Relaxed structures from a DFT study of Ba on As's site in As2Se3 (P21/c)

They can include metastable forms and reference structures, such as a clean host or a free molecule. Learned potentials proposed many of the starting structures, and made any amorphous part.

A periodic cell (As23BaSe36, atomic moments summing to 0.7 μB), relaxed in r2SCAN+rVV10 with forces of up to 0.19 eV/Å left:
60
Lattice="0 9.9959 0 0.1042 0 12.0943 12.9675 0 0.0064" pbc="T T T"
As 3.755 6.77 0.13
As 8.041 6.756 0.142
As 12.367 6.785 0.126
Se 4.391 8.835 1.166
Se 8.685 8.822 1.177
Se 12.91 8.883 1.194
Se 2.183 2.047 1.536
Se 10.604 1.992 1.485
Se 6.28 2.111 1.477
Se 10.868 5.944 1.844
Se 2.154 5.976 1.795
Se 6.518 5.924 1.859
As 1.604 8.103 2.803
As 5.936 8.051 2.848
As 10.247 8.049 2.851
As 0.71 3.061 3.134
As 4.848 3.043 3.246
As 9.212 2.949 3.25
Se 0.158 0.931 4.135
Se 4.352 0.931 4.268
Se 8.602 0.852 4.285
Se 0.253 7.019 4.535
Se 8.871 6.945 4.553
Se 4.521 7.01 4.554
Se 2.258 3.901 4.792
Se 6.515 3.821 4.857
Se 10.814 3.753 4.853
As 11.654 1.761 5.904
As 2.731 1.864 5.936
As 7.075 1.776 5.95
As 10.287 8.121 6.15
As 1.678 8.175 6.156
As 5.926 8.222 6.155
Se 2.295 6.125 7.232
Se 10.909 6.071 7.232
Se 6.589 6.169 7.219
Se 0.089 2.875 7.422
Se 4.197 3.052 7.5
Se 8.508 3.028 7.57
Se 8.689 9.011 7.798
Se 0.171 8.946 7.92
Se 4.431 9.076 7.88
As 12.454 6.823 8.91
As 3.876 6.944 8.883
As 8.139 6.917 8.914
Ba 10.903 1.126 9.135
As 2.79 2.034 9.27
As 6.971 2.141 9.277
Se 2.161 4.124 10.268
Se 6.432 4.259 10.273
Se 11.108 4.035 10.473
Se 11.029 7.926 10.581
Se 2.487 7.97 10.596
Se 6.766 8.003 10.619
Se 0.673 0.935 10.843
Se 4.415 1.276 10.919
Se 8.422 1.363 11.061
As 0.681 3.045 11.921
As 4.938 3.332 12.013
As 9.445 3.42 12.022

A periodic cell (As23BaSe36, atomic moments summing to 0.7 μB), relaxed in r2SCAN+rVV10 with forces of up to 0.13 eV/Å left:
60
Lattice="0 9.9959 0 0.1042 0 12.0943 12.9675 0 0.0064" pbc="T T T"
As 3.763 6.772 0.137
As 12.37 6.753 0.124
As 8.081 6.771 0.156
Se 4.379 8.842 1.172
Se 8.724 8.835 1.191
Se 12.939 8.855 1.167
Se 2.095 2.032 1.536
Se 10.645 2.002 1.473
Se 6.31 2.064 1.497
Se 10.866 5.928 1.84
Se 2.179 5.962 1.809
Se 6.546 5.945 1.864
As 1.61 8.09 2.803
As 10.293 8.046 2.852
As 5.938 8.068 2.851
As 9.243 2.975 3.205
As 0.662 3.054 3.167
As 4.901 3.046 3.251
Se 0.085 0.934 4.159
Se 4.348 0.945 4.284
Se 8.639 0.875 4.25
Se 0.256 7.008 4.533
Se 4.543 7.015 4.562
Se 8.891 6.977 4.552
Se 10.812 3.817 4.829
Se 2.247 3.893 4.795
Se 6.547 3.834 4.862
As 7.145 1.786 5.938
As 11.622 1.846 5.934
As 2.75 1.868 5.94
As 1.678 8.175 6.146
As 10.31 8.144 6.151
As 5.946 8.23 6.167
Se 2.296 6.126 7.227
Se 10.91 6.096 7.237
Se 6.6 6.181 7.239
Se 13.022 2.948 7.455
Se 4.196 3.066 7.499
Se 8.548 3.03 7.581
Se 8.709 9.033 7.807
Se 0.2 8.945 7.933
Se 4.427 9.07 7.883
As 12.477 6.82 8.912
As 3.871 6.94 8.883
As 8.163 6.941 8.921
Ba 10.965 1.144 9.162
As 2.815 2.027 9.274
As 7.015 2.096 9.268
Se 2.218 4.12 10.279
Se 6.497 4.214 10.287
Se 11.032 4.04 10.417
Se 11.061 7.934 10.582
Se 2.472 7.954 10.601
Se 6.778 7.987 10.635
Se 0.679 0.952 10.855
Se 4.442 1.248 10.906
Se 8.433 1.29 11.065
As 0.701 3.073 11.915
As 5.004 3.291 12.011
As 9.431 3.373 11.984

A periodic cell (As23BaSe36, atomic moments summing to 0.5 μB), relaxed in r2SCAN+rVV10:
60
Lattice="0 9.9959 0 0.1042 0 12.0943 12.9675 0 0.0064" pbc="T T T"
As 8.092 6.746 0.14
As 3.791 6.802 0.102
As 12.372 6.771 0.179
Se 4.475 8.857 1.136
Se 8.743 8.81 1.183
Se 12.974 8.828 1.203
Se 10.494 1.978 1.481
Se 6.246 2.053 1.502
Se 2.098 1.601 1.568
Se 2.28 5.987 1.824
Se 6.57 5.929 1.851
Se 10.849 5.914 1.869
As 1.649 8.091 2.825
As 5.994 8.062 2.835
As 10.288 8.035 2.877
As 0.53 2.827 3.031
As 9.149 2.976 3.239
As 4.891 3.077 3.251
Se 12.899 0.808 4.211
Se 4.247 0.959 4.192
Se 8.586 0.86 4.282
Se 0.284 7.021 4.539
Se 4.577 7.038 4.548
Se 2.056 3.816 4.627
Se 8.891 6.975 4.584
Se 10.809 3.78 4.81
Se 6.503 3.818 4.903
As 2.612 1.84 5.867
As 7.119 1.761 5.97
As 11.522 1.806 5.983
As 1.699 8.231 6.123
As 10.345 8.13 6.168
As 5.963 8.265 6.155
Se 10.966 6.068 7.245
Se 2.312 6.182 7.18
Se 6.61 6.21 7.221
Se 4.131 2.988 7.397
Se 12.962 2.917 7.463
Se 8.553 2.988 7.597
Se 8.785 9.04 7.842
Se 4.438 9.141 7.843
Se 0.194 8.972 7.912
As 3.887 7.002 8.849
As 12.542 6.809 8.9
As 8.176 6.936 8.908
As 2.774 2.117 9.238
As 6.96 2.085 9.248
Ba 11.109 1.091 9.347
Se 2.425 4.33 10.088
Se 6.479 4.209 10.273
Se 11.3 4.073 10.543
Se 11.102 7.914 10.59
Se 2.479 8.004 10.586
Se 6.798 7.977 10.619
Se 4.435 1.256 10.825
Se 8.357 1.217 11.023
As 0.493 3.967 11.65
Se 0.803 1.579 11.743
As 4.952 3.271 11.985
As 9.288 3.273 12.014

A periodic cell (As23BaSe36, net moment 1 μB), relaxed in HSE06:
60
Lattice="0 9.9959 0 0.1042 0 12.0943 12.9675 0 0.0064" pbc="T T T"
As 3.774 6.817 0.122
As 12.453 6.8 0.133
As 8.088 6.747 0.159
Se 0.062 8.881 1.134
Se 8.742 8.802 1.172
Se 4.433 8.854 1.164
Se 10.511 2.047 1.547
Se 2.158 2.141 1.495
Se 6.224 2.086 1.495
Se 6.547 5.945 1.847
Se 2.236 6.03 1.819
Se 10.941 5.957 1.816
As 10.322 8.043 2.815
As 1.641 8.14 2.802
As 5.96 8.052 2.837
As 0.71 3.113 3.155
As 4.812 3.061 3.239
As 9.101 3.003 3.256
Se 0.119 0.982 4.05
Se 8.514 0.906 4.258
Se 4.251 0.971 4.258
Se 4.546 7.02 4.524
Se 8.947 6.957 4.502
Se 0.3 7.077 4.529
Se 10.754 3.791 4.81
Se 2.24 3.9 4.824
Se 6.393 3.803 4.907
As 11.613 1.809 5.793
As 6.987 1.747 5.927
As 2.651 1.847 5.928
As 10.308 8.088 6.143
As 5.943 8.184 6.146
As 1.709 8.207 6.152
Se 6.527 6.138 7.229
Se 10.975 6.077 7.227
Se 2.329 6.176 7.224
Se 12.949 2.855 7.394
Se 4.075 2.963 7.564
Se 8.389 2.952 7.569
Se 8.648 8.9 7.748
Se 0.224 8.943 7.928
Se 4.464 9.055 7.859
Ba 10.816 1.057 8.897
As 12.542 6.828 8.884
As 8.115 6.851 8.89
As 3.871 6.977 8.897
As 2.687 2.02 9.308
As 6.923 2.047 9.296
Se 2.224 4.162 10.257
Se 6.43 4.16 10.281
Se 11.044 3.823 10.463
Se 6.813 7.93 10.62
Se 11.126 7.889 10.561
Se 2.487 8.005 10.605
Se 4.309 1.277 10.945
Se 8.396 1.247 11.042
Se 12.858 1.51 11.182
As 4.933 3.311 12.013
As 9.342 3.279 11.998
As 0.817 3.435 12.093

A periodic cell (As23BaSe36, net moment 1 μB), relaxed in DD-RSH-CAM:
60
Lattice="0 9.9959 0 0.1042 0 12.0943 12.9675 0 0.0064" pbc="T T T"
As 3.773 6.819 0.122
As 12.453 6.802 0.134
As 8.088 6.749 0.16
Se 0.061 8.882 1.137
Se 8.742 8.803 1.173
Se 4.432 8.855 1.166
Se 10.51 2.046 1.546
Se 2.156 2.14 1.494
Se 6.223 2.085 1.494
Se 6.548 5.946 1.847
Se 2.236 6.032 1.819
Se 10.942 5.959 1.816
As 10.32 8.043 2.816
As 1.64 8.14 2.803
As 5.958 8.053 2.838
As 0.712 3.114 3.154
As 4.814 3.061 3.239
As 9.103 3.003 3.255
Se 0.118 0.985 4.051
Se 8.514 0.907 4.258
Se 4.251 0.973 4.257
Se 4.547 7.018 4.525
Se 8.948 6.954 4.501
Se 0.301 7.075 4.529
Se 10.753 3.793 4.808
Se 2.241 3.901 4.823
Se 6.394 3.804 4.906
As 11.615 1.815 5.794
As 6.987 1.748 5.925
As 2.652 1.848 5.927
As 10.308 8.085 6.143
As 5.944 8.182 6.147
As 1.708 8.205 6.153
Se 6.526 6.137 7.231
Se 10.975 6.075 7.227
Se 2.328 6.175 7.226
Se 12.949 2.859 7.394
Se 4.074 2.965 7.563
Se 8.389 2.951 7.57
Se 8.648 8.898 7.748
Se 0.224 8.94 7.929
Se 4.465 9.053 7.858
Ba 10.817 1.055 8.896
As 8.114 6.85 8.891
As 12.54 6.827 8.885
As 3.87 6.976 8.897
As 2.689 2.019 9.307
As 6.923 2.047 9.296
Se 2.223 4.16 10.257
Se 6.428 4.159 10.281
Se 11.042 3.824 10.462
Se 6.814 7.932 10.62
Se 11.128 7.891 10.561
Se 2.489 8.007 10.605
Se 4.309 1.277 10.944
Se 8.397 1.247 11.041
Se 12.862 1.505 11.183
As 4.933 3.31 12.013
As 9.342 3.278 11.997
As 0.815 3.432 12.09

A periodic cell (As23BaSe36, charge +1), relaxed in HSE06 with forces of up to 0.10 eV/Å left:
60
Lattice="0 9.9959 0 0.1042 0 12.0943 12.9675 0 0.0064" pbc="T T T"
As 3.773 6.817 0.086
As 8.071 6.784 0.132
As 12.435 6.774 0.157
Se 4.417 8.86 1.125
Se 0.029 8.812 1.206
Se 8.772 8.809 1.167
Se 6.254 2.179 1.478
Se 10.546 2.021 1.577
Se 2.111 1.613 1.658
Se 10.905 5.912 1.815
Se 2.26 5.991 1.784
Se 6.529 5.98 1.814
As 10.309 8.007 2.833
As 1.672 8.079 2.805
As 5.96 8.089 2.803
As 0.541 2.82 3.1
As 9.156 3.023 3.303
As 4.896 3.134 3.263
Se 12.923 0.787 4.205
Se 4.243 1.036 4.21
Se 8.565 0.911 4.262
Se 0.33 7.017 4.519
Se 8.927 6.977 4.539
Se 4.579 7.064 4.522
Se 2.049 3.821 4.669
Se 10.831 3.736 4.862
Se 6.491 3.833 4.925
As 11.527 1.732 5.942
As 2.602 1.842 5.871
As 7.083 1.768 5.955
As 10.356 8.115 6.131
As 1.745 8.185 6.097
As 5.945 8.271 6.134
Se 10.979 6.088 7.217
Se 2.343 6.156 7.17
Se 6.598 6.251 7.221
Se 12.968 2.817 7.442
Se 4.019 2.964 7.507
Se 8.518 2.943 7.574
Se 8.783 9.017 7.774
Se 4.418 9.075 7.831
Se 0.244 8.92 7.871
As 12.572 6.815 8.851
As 3.871 6.981 8.854
As 8.166 6.969 8.89
Ba 11.1 0.957 9.193
As 2.647 2.07 9.292
As 7.018 2.128 9.302
Se 2.068 4.286 10.055
Se 6.478 4.24 10.277
Se 11.325 3.897 10.49
Se 11.153 7.858 10.557
Se 2.47 7.985 10.568
Se 6.833 8.023 10.611
Se 4.334 1.371 10.884
Se 8.528 1.395 11.057
As 0.459 3.831 11.783
Se 0.758 1.488 11.9
As 4.961 3.375 11.982
As 9.499 3.373 12.072

A periodic cell (As23BaSe36, atomic moments summing to 0.6 μB), relaxed in HSE06:
60
Lattice="0 9.9959 0 0.1042 0 12.0943 12.9675 0 0.0064" pbc="T T T"
As 3.774 6.816 0.123
As 12.455 6.8 0.134
As 8.088 6.748 0.16
Se 0.062 8.881 1.135
Se 8.742 8.802 1.171
Se 4.432 8.854 1.165
Se 10.506 2.048 1.548
Se 2.158 2.144 1.496
Se 6.219 2.088 1.495
Se 6.547 5.949 1.847
Se 2.236 6.034 1.819
Se 10.941 5.96 1.815
As 10.322 8.046 2.814
As 1.642 8.143 2.801
As 5.959 8.055 2.837
As 0.712 3.117 3.155
As 4.812 3.064 3.24
As 9.101 3.007 3.256
Se 0.121 0.985 4.046
Se 8.514 0.91 4.258
Se 4.25 0.975 4.258
Se 4.549 7.022 4.524
Se 8.951 6.958 4.501
Se 0.304 7.079 4.528
Se 10.755 3.791 4.808
Se 2.241 3.9 4.825
Se 6.393 3.802 4.908
As 11.613 1.809 5.789
As 6.987 1.746 5.925
As 2.65 1.846 5.927
As 10.309 8.088 6.144
As 5.945 8.184 6.147
As 1.709 8.207 6.152
Se 6.526 6.138 7.23
Se 10.975 6.077 7.226
Se 2.33 6.176 7.223
Se 12.948 2.853 7.388
Se 8.384 2.95 7.57
Se 4.072 2.961 7.564
Se 8.649 8.897 7.749
Se 0.224 8.937 7.928
Se 4.464 9.051 7.858
Ba 10.818 1.058 8.895
As 8.115 6.848 8.889
As 12.542 6.823 8.884
As 3.871 6.974 8.896
As 2.686 2.017 9.309
As 6.922 2.042 9.297
Se 2.224 4.159 10.258
Se 6.428 4.155 10.281
Se 11.043 3.82 10.469
Se 6.816 7.928 10.619
Se 11.131 7.887 10.56
Se 2.491 8.003 10.605
Se 4.308 1.277 10.946
Se 8.396 1.247 11.043
Se 12.857 1.51 11.186
As 4.931 3.311 12.013
As 9.339 3.279 11.999
As 0.817 3.434 12.093

A periodic cell (As23BaSe36, charge -1), relaxed in HSE06:
60
Lattice="0 9.9959 0 0.1042 0 12.0943 12.9675 0 0.0064" pbc="T T T"
As 12.356 6.738 0.156
As 3.744 6.779 0.157
As 8.074 6.767 0.17
Se 0.017 8.804 1.175
Se 4.363 8.837 1.181
Se 8.725 8.825 1.181
Se 10.559 1.998 1.49
Se 2.17 2.111 1.511
Se 6.24 2.09 1.459
Se 10.83 5.94 1.849
Se 2.186 5.967 1.824
Se 6.53 5.984 1.863
As 1.579 8.062 2.835
As 5.931 8.094 2.842
As 10.286 8.053 2.839
As 0.764 3.108 3.146
As 9.194 2.963 3.221
As 4.866 3.067 3.222
Se 0.173 0.995 4.104
Se 8.576 0.898 4.281
Se 4.346 0.995 4.284
Se 8.9 7.02 4.549
Se 0.255 7.018 4.58
Se 4.568 7.066 4.568
Se 10.794 3.776 4.805
Se 2.314 3.925 4.795
Se 6.506 3.852 4.831
As 11.673 1.824 5.847
As 7.053 1.824 5.921
As 2.77 1.918 5.957
As 1.656 8.179 6.184
As 5.945 8.246 6.191
As 10.301 8.153 6.165
Se 10.89 6.111 7.236
Se 6.604 6.204 7.235
Se 2.299 6.154 7.254
Se 13.011 2.956 7.383
Se 4.18 3.086 7.538
Se 8.444 3.03 7.566
Se 8.726 9.006 7.825
Se 0.159 8.912 7.942
Se 4.429 9.05 7.895
As 12.45 6.81 8.917
As 3.86 6.944 8.906
As 8.161 6.929 8.92
Ba 10.966 1.242 9.092
As 2.723 2.001 9.242
As 6.958 2.115 9.274
Se 2.186 4.093 10.248
Se 6.444 4.206 10.294
Se 10.99 4.063 10.482
Se 11.088 7.918 10.598
Se 2.481 7.957 10.62
Se 6.802 7.965 10.639
Se 0.521 1.005 10.873
Se 4.364 1.269 10.889
Se 8.421 1.321 11.028
As 0.688 3.052 11.911
As 4.92 3.293 11.988
As 9.377 3.36 12.01

A periodic cell (As23BaSe36, charge +1), relaxed in DD-RSH-CAM:
60
Lattice="0 9.9959 0 0.1042 0 12.0943 12.9675 0 0.0064" pbc="T T T"
As 3.769 6.823 0.091
As 8.069 6.793 0.137
As 12.431 6.782 0.166
Se 4.418 8.85 1.129
Se 0.033 8.802 1.214
Se 8.77 8.8 1.177
Se 6.231 2.193 1.469
Se 2.101 1.631 1.648
Se 10.529 2.028 1.58
Se 10.91 5.934 1.822
Se 2.267 6.01 1.787
Se 6.534 6.013 1.82
As 10.304 8.015 2.834
As 1.666 8.079 2.809
As 5.949 8.102 2.808
As 0.556 2.824 3.102
As 9.159 3.029 3.3
As 4.902 3.146 3.259
Se 12.913 0.807 4.194
Se 4.26 1.053 4.203
Se 8.56 0.932 4.26
Se 0.343 7.025 4.524
Se 8.94 6.982 4.538
Se 4.594 7.071 4.528
Se 2.051 3.803 4.672
Se 10.829 3.731 4.851
Se 6.486 3.827 4.922
As 11.533 1.744 5.928
As 2.618 1.836 5.859
As 7.085 1.776 5.947
As 10.349 8.097 6.143
As 1.737 8.174 6.114
As 5.928 8.257 6.161
Se 10.974 6.082 7.224
Se 2.343 6.154 7.171
Se 6.6 6.239 7.221
Se 12.949 2.813 7.429
Se 4.009 2.944 7.507
Se 8.503 2.942 7.581
Se 8.77 8.995 7.765
Se 4.415 9.068 7.849
Se 0.245 8.902 7.88
As 12.558 6.811 8.848
As 3.864 6.973 8.848
As 8.154 6.961 8.882
Ba 11.101 0.956 9.184
As 2.649 2.062 9.289
As 7.036 2.118 9.315
Se 2.06 4.265 10.043
Se 6.476 4.222 10.264
Se 11.345 3.883 10.502
Se 11.167 7.853 10.56
Se 2.487 7.981 10.565
Se 6.852 8.02 10.606
Se 4.323 1.376 10.883
Se 8.544 1.402 11.057
As 0.47 3.835 11.777
Se 0.743 1.494 11.909
As 4.963 3.375 11.961
As 9.52 3.371 12.064

A periodic cell (As23BaSe36, atomic moments summing to 0.7 μB), relaxed in DD-RSH-CAM:
60
Lattice="0 9.9959 0 0.1042 0 12.0943 12.9675 0 0.0064" pbc="T T T"
As 3.767 6.823 0.138
As 12.447 6.81 0.148
As 8.081 6.754 0.173
Se 0.059 8.88 1.145
Se 8.739 8.799 1.176
Se 4.428 8.851 1.172
Se 6.205 2.095 1.487
Se 10.494 2.061 1.544
Se 2.151 2.158 1.492
Se 2.235 6.048 1.825
Se 10.94 5.979 1.821
Se 6.548 5.968 1.856
As 1.631 8.144 2.801
As 5.949 8.062 2.837
As 10.311 8.051 2.813
As 0.727 3.127 3.154
As 4.829 3.069 3.242
As 9.112 3.014 3.256
Se 0.12 1.009 4.032
Se 4.249 0.993 4.247
Se 8.52 0.93 4.253
Se 4.561 7.032 4.53
Se 8.963 6.965 4.504
Se 0.315 7.083 4.532
Se 10.757 3.788 4.8
Se 2.243 3.902 4.825
Se 6.402 3.802 4.904
As 11.623 1.818 5.775
As 6.996 1.752 5.912
As 2.66 1.853 5.911
As 10.303 8.08 6.154
As 1.7 8.2 6.165
As 5.938 8.176 6.164
Se 6.523 6.138 7.237
Se 10.968 6.078 7.229
Se 2.326 6.179 7.228
Se 12.937 2.855 7.371
Se 8.377 2.935 7.569
Se 4.062 2.952 7.558
Se 8.657 8.881 7.758
Se 0.219 8.915 7.934
Se 4.464 9.034 7.869
Ba 10.831 1.052 8.886
As 8.105 6.844 8.887
As 12.525 6.816 8.883
As 3.86 6.967 8.895
As 2.698 2.013 9.307
As 6.934 2.036 9.3
Se 2.222 4.141 10.251
Se 6.428 4.138 10.271
Se 11.029 3.806 10.477
Se 6.826 7.917 10.622
Se 11.143 7.884 10.565
Se 2.505 7.993 10.609
Se 4.306 1.278 10.939
Se 8.403 1.25 11.037
Se 12.86 1.502 11.191
As 4.935 3.303 11.995
As 9.335 3.274 11.994
As 0.821 3.421 12.078

A periodic cell (As23BaSe36, charge -1), relaxed in DD-RSH-CAM:
60
Lattice="0 9.9959 0 0.1042 0 12.0943 12.9675 0 0.0064" pbc="T T T"
As 12.351 6.746 0.17
As 3.738 6.788 0.17
As 8.068 6.773 0.182
Se 0.016 8.802 1.179
Se 4.362 8.837 1.186
Se 8.722 8.823 1.186
Se 10.543 2.01 1.488
Se 2.163 2.123 1.507
Se 6.228 2.097 1.455
Se 2.19 5.987 1.834
Se 6.532 6.001 1.871
Se 10.829 5.957 1.854
As 1.57 8.07 2.832
As 5.921 8.098 2.84
As 10.276 8.057 2.837
As 0.777 3.115 3.145
As 9.204 2.972 3.223
As 4.883 3.075 3.223
Se 0.174 1.015 4.09
Se 8.579 0.921 4.281
Se 4.349 1.017 4.278
Se 0.268 7.031 4.581
Se 8.909 7.031 4.552
Se 4.58 7.075 4.571
Se 10.795 3.773 4.8
Se 2.313 3.925 4.798
Se 6.509 3.85 4.832
As 11.681 1.832 5.83
As 7.061 1.831 5.913
As 2.78 1.925 5.944
As 10.296 8.143 6.175
As 1.648 8.172 6.198
As 5.938 8.239 6.205
Se 10.885 6.108 7.239
Se 6.6 6.205 7.239
Se 2.295 6.155 7.258
Se 13.001 2.95 7.366
Se 4.168 3.082 7.533
Se 8.437 3.02 7.565
Se 8.732 8.988 7.832
Se 0.153 8.89 7.949
Se 4.43 9.028 7.906
As 12.436 6.8 8.915
As 3.846 6.934 8.906
As 8.15 6.923 8.916
Ba 10.97 1.233 9.08
As 2.738 1.999 9.241
As 6.972 2.107 9.277
Se 2.185 4.075 10.236
Se 6.443 4.187 10.284
Se 10.973 4.044 10.483
Se 2.49 7.948 10.623
Se 11.101 7.907 10.603
Se 6.814 7.952 10.64
Se 0.527 1 10.88
Se 4.364 1.271 10.885
Se 8.428 1.324 11.025
As 0.697 3.042 11.9
As 4.926 3.286 11.973
As 9.372 3.359 12.005
